Calculated properties

* CsFeO2 [Ima2]: r2SCAN+U maximum magnetic moment on an individual atom 3.67 Bohr magnetons, μ_0M_s 0.00 T, magnetic energy difference ΔE = E_other − E_FM (lowest-energy other order) -348.4 meV per magnetic atom [lab value: CsFeO2 (Pbca): ordered moment = 3.9 μB (for Fe, neutron powder diffraction)]
* Gd2ZnS4 [Pc]: DFT-PBE maximum magnetic moment on an individual atom 6.88 Bohr magnetons, μ_0M_s 0.00 T, magnetic energy difference ΔE = E_other − E_FM (lowest-energy other order) -3 meV per magnetic atom
* V5K4O14 [C2]: DFT-r2SCAN (remark: the magnetic order is undecided) maximum magnetic moment on an individual atom 0.61 Bohr magnetons, μ_0M_s 0.03 T
* LiMnCl3 [R3c]: r2SCAN+U maximum magnetic moment on an individual atom 4.48 Bohr magnetons, μ_0M_s 0.00 T, magnetic energy difference ΔE = E_other − E_FM (lowest-energy other order) -25 meV per magnetic atom
* Fe2TeO6 (iron(III) tellurate) [P21]: r2SCAN+rVV10 maximum magnetic moment on an individual atom 3.76 Bohr magnetons, μ_0M_s 0.00 T, magnetic energy difference ΔE = E_other − E_FM (lowest-energy other order) -219.2 meV per magnetic atom [lab value: Fe2TeO6 (tetragonal, P42/mnm): ordered moment = 4.2 μB (for Fe, neutron diffraction)]
* VPrSrO4 [I4mm]: r2SCAN+U (remark: 4f moments left out) maximum magnetic moment on an individual atom 1.42 Bohr magnetons, μ_0M_s 0.00 T, magnetic energy difference ΔE = E_other − E_FM (lowest-energy other order) -62 meV per magnetic atom
* RuOCl2F [P42/mnm]: r2SCAN+rVV10 maximum magnetic moment on an individual atom 1.11 Bohr magnetons, μ_0M_s 0.00 T, magnetic energy difference ΔE = E_other − E_FM (lowest-energy other order) -213.4 meV per magnetic atom
* Mn2CoCs2S4 [C222]: DFT-r2SCAN (remark: the magnetic order is undecided) maximum magnetic moment on an individual atom 4.01 Bohr magnetons, μ_0M_s 0.00 T
* Fe3Li4O7 [C2/m]: r2SCAN+U maximum magnetic moment on an individual atom 3.80 Bohr magnetons, μ_0M_s 1.17 T
* V2Y2O3S2 [I4/mmm]: r2SCANh maximum magnetic moment on an individual atom 1.91 Bohr magnetons, μ_0M_s 0.00 T, magnetic energy difference ΔE = E_other − E_FM (lowest-energy other order) -416 meV per magnetic atom
* NiHPO4·H2O [Cc]: r2SCAN+U+rVV10 maximum magnetic moment on an individual atom 1.72 Bohr magnetons, μ_0M_s 0.00 T, magnetic energy difference ΔE = E_other − E_FM (lowest-energy other order) -5 meV per magnetic atom
* MoNBr2 [Ama2]: r2SCAN+rVV10 (remark: the magnetic order is undecided) maximum magnetic moment on an individual atom 0.42 Bohr magnetons, μ_0M_s 0.12 T, magnetic energy difference ΔE = E_other − E_FM (lowest-energy other order) 0.0 meV per magnetic atom
* NaCuF3 (sodium trifluorocuprate) [Pnma]: DFT-r2SCAN maximum magnetic moment on an individual atom 0.74 Bohr magnetons, μ_0M_s 0.00 T, magnetic energy difference ΔE = E_other − E_FM (lowest-energy other order) -27 meV per magnetic atom
* VCrFeLiO7 [P1]: r2SCAN+U maximum magnetic moment on an individual atom 3.92 Bohr magnetons, μ_0M_s 0.00 T, magnetic energy difference ΔE = E_other − E_FM (lowest-energy other order) -49.2 meV per magnetic atom
* CoCs2Br4 [Pnma]: DFT-r2SCAN maximum magnetic moment on an individual atom 2.49 Bohr magnetons, μ_0M_s 0.00 T, magnetic energy difference ΔE = E_other − E_FM (lowest-energy other order) -2 meV per magnetic atom
* Tc2Ni2Ba3O12 [P-4m2]: r2SCAN+U maximum magnetic moment on an individual atom 1.72 Bohr magnetons, μ_0M_s 0.00 T, magnetic energy difference ΔE = E_other − E_FM (lowest-energy other order) -9 meV per magnetic atom
* Zr2MnCl6 [P-3m1]: r2SCAN+U maximum magnetic moment on an individual atom 4.45 Bohr magnetons, μ_0M_s 0.00 T, magnetic energy difference ΔE = E_other − E_FM (lowest-energy other order) -8.7 meV per magnetic atom
* RuNiAs [P4/nmm]: DFT-r2SCAN maximum magnetic moment on an individual atom 0.63 Bohr magnetons, μ_0M_s 0.27 T, magnitude of the spin polarisation of the Fermi-level density of states 86 %, magnetic energy difference ΔE = E_other − E_FM (lowest-energy other order) 24.2 meV per magnetic atom
* MnSb2Te4 (manganese antimony telluride) [R-3m]: DFT-PBE maximum magnetic moment on an individual atom 4.20 Bohr magnetons, μ_0M_s 0.00 T, magnetic energy difference ΔE = E_other − E_FM (lowest-energy other order) -12 meV per magnetic atom
* Co2MnB [Cmcm]: DFT-r2SCAN maximum magnetic moment on an individual atom 3.17 Bohr magnetons, μ_0M_s 1.75 T, magnitude of the spin polarisation of the Fermi-level density of states 16 %, magnetic energy difference ΔE = E_other − E_FM (lowest-energy other order) 97 meV per magnetic atom
* EuLuAl2O6 [Pmc21]: DFT-r2SCAN maximum magnetic moment on an individual atom 5.96 Bohr magnetons, μ_0M_s 0.69 T, magnetic energy difference ΔE = E_other − E_FM (lowest-energy other order) 0.0 meV per magnetic atom
* CrKP2Se7 [C2]: DFT-r2SCAN maximum magnetic moment on an individual atom 2.86 Bohr magnetons, μ_0M_s 0.00 T, magnetic energy difference ΔE = E_other − E_FM (lowest-energy other order) -5 meV per magnetic atom
* MnCaAs2 [Imm2]: DFT-r2SCAN maximum magnetic moment on an individual atom 3.83 Bohr magnetons, μ_0M_s 0.00 T, magnitude of the spin polarisation of the Fermi-level density of states 0.0 %
* MnBaAs2 [P21/m]: DFT-r2SCAN maximum magnetic moment on an individual atom 3.96 Bohr magnetons, μ_0M_s 0.00 T, magnitude of the spin polarisation of the Fermi-level density of states 0.0 %, magnetic energy difference ΔE = E_other − E_FM (lowest-energy other order) -442 meV per magnetic atom
* MoSi2-type Al2Fe: DFT-r2SCAN maximum magnetic moment on an individual atom 0.91 Bohr magnetons, μ_0M_s 0.00 T, magnitude of the spin polarisation of the Fermi-level density of states 0.0 %, magnetic energy difference ΔE = E_other − E_FM (lowest-energy other order) -17 meV per magnetic atom
* TiF2 (titanium(II) fluoride) [Fm-3m]: DFT-HSE06 maximum magnetic moment on an individual atom 1.48 Bohr magnetons, μ_0M_s 0.00 T, magnetic energy difference ΔE = E_other − E_FM (lowest-energy other order) -6 meV per magnetic atom
* BiMnLi [P4/nmm]: DFT-r2SCAN maximum magnetic moment on an individual atom 4.15 Bohr magnetons, μ_0M_s 0.00 T
* Al8Fe4Mg [I4/mmm]: DFT-r2SCAN maximum magnetic moment on an individual atom 2.00 Bohr magnetons, μ_0M_s 0.47 T, magnitude of the spin polarisation of the Fermi-level density of states 29 %, magnetic energy difference ΔE = E_other − E_FM (lowest-energy other order) 7 meV per magnetic atom
* FeCa2O3Br [I4mm]: r2SCAN+rVV10 maximum magnetic moment on an individual atom 3.53 Bohr magnetons, μ_0M_s 0.00 T, magnetic energy difference ΔE = E_other − E_FM (lowest-energy other order) -301.6 meV per magnetic atom
* KMo3S3 [P63/m]: HSEsol maximum magnetic moment on an individual atom 0.06 Bohr magnetons, μ_0M_s 0.02 T
* Cs3CuCoO5 [C2/m]: DFT-PBEsol maximum magnetic moment on an individual atom 1.71 Bohr magnetons, μ_0M_s 0.00 T, magnetic energy difference ΔE = E_other − E_FM (lowest-energy other order) -3 meV per magnetic atom
* WCuO3F2 [Cc]: DFT-r2SCAN maximum magnetic moment on an individual atom 0.74 Bohr magnetons, μ_0M_s 0.00 T, magnetic energy difference ΔE = E_other − E_FM (lowest-energy other order) -6 meV per magnetic atom